DFT results

[GW (G0W0 from HSE06)] Ga2AgAsSe2 (I-4m2): calculated bandgap = 1.15 eV
[SevenNet-0 (machine-learned potential)] orthorhombic InYO3: ΔE_f = -2.55 eV per atom
[r2SCAN] InCu3 (Pm-3m), using the Ag3In cell parameters: lowest zone-centre optic mode frequency (negative when imaginary) = -58.08 1/cm
[PBEsol] HgPb3Se3Te (R3m), at 4 GPa: lowest zone-centre optic mode frequency (negative when imaginary) = 26.32 1/cm
[MACE-MPA-0 (machine-learned potential)] MnCuYGe2 (I-4m2), uniaxial strain ε = +1.5% along [110]: lowest zone-centre optic mode frequency (negative when imaginary) = 90.94 1/cm
[LDA] Cu2MgCa3 (P4/mmm), (100) in-plane biaxial strain of -1%: electronic density of states near the Fermi level (within about 0.2 eV) = 0.806 states/eV per atom, strain energy = 0.977 meV/atom, mean in-plane stress σ_∥ (positive = tensile) = -0.655 GPa
[LMBJ] CdZn3O4 (R-3m): average electron effective mass = 0.31 m_0
[r2SCAN] Ru2Al3 (P-3m1): electronic density of states near the Fermi level (within about 0.2 eV) = 0.339 states/eV per atom
[PBEsol] Ni2LaB2C (I4/mmm): volume per atom = 11.4 Å³/atom
[rVV10] Sb4Se3 (Pnma): volume per atom = 32.8 Å³/atom
[PBEsol+DMFT] Cu3PdNi2P6 (R-3): calculated bandgap = 0.00 eV
[r2SCAN] Bi2GeO5 (Cmc21), (100) in-plane biaxial strain of -0.75% (remark: without LO-TO splitting): highest phonon wavenumber at q = 0 (without LO–TO splitting) = 853 1/cm
[r2SCAN] SiGe2 (Pnnm): lowest zone-centre optic mode frequency (negative when imaginary) = 77.08 1/cm
[HSE06] fluorite CeO2, +1.5% biaxial (111) strain at constant perpendicular cell length: calculated smallest valence-to-conduction band gap at the same k-point = 3.630 eV, strain energy = 7.358 meV/atom, mean in-plane stress σ_∥ (positive = tensile) = 6.249 GPa [experiment: unstrained CeO2 (cubic fluorite, Fm-3m): smallest direct gap 3.27 eV (powder, UV-vis absorption)]
[HSE06] W3NbC4 (Cmm2): volume per atom = 10.5 Å³/atom
[HSE06] NbW2 (Fd-3m): calculated bandgap = 0.00 eV
[HSE06] V2Sc2O7 (C2/m): ΔE_f = -3.11 eV per atom
[optB86b-vdW] Zn4SSe2Te (Pmm2): harmonic mean of the directional hole effective masses = 0.237 m_0
[LDA (VWN)+SOC] CuRuMo2 (Cmmm): electronic density of states near the Fermi level (within about 0.2 eV) = 0.703 states/eV per atom, avg. Fermi velocity v_F = 4.559 10⁵ m/s
[PET-OMat-S (machine-learned potential)] W2Ge3 (I4/mmm): lowest zone-centre optic mode frequency (negative when imaginary) = 76.77 1/cm
[r2SCAN+D3(BJ)] HfRb2FBr5 (I4mm): ΔE_f = -2.32 eV per atom
[r2SCAN+D3(BJ)] SnHf2S2Se4 (P3m1), +2% axial strain along [11-20] at fixed cross-section: lowest zone-centre optic mode frequency (negative when imaginary) = 16.53 1/cm
[PET-OMat-S+D3(BJ) (machine-learned potential)] SnCaO3 (Cmcm), uniaxial strain ε = +1% along [100]: volume per atom = 12.5 Å³/atom [experiment: unstrained SnCaO3 (Pm-3m): volume 10.97 Å³/atom (diffraction)]
[r2SCAN] NiSi2 (Fm-3m), +2.25% biaxial (110) strain at constant perpendicular cell length: electronic density of states near the Fermi level (within about 0.2 eV) = 0.282 states/eV per atom, avg. Fermi velocity v_F = 6.756 10⁵ m/s, strain energy = 14.72 meV/atom, mean in-plane stress σ_∥ (positive = tensile) = 7.462 GPa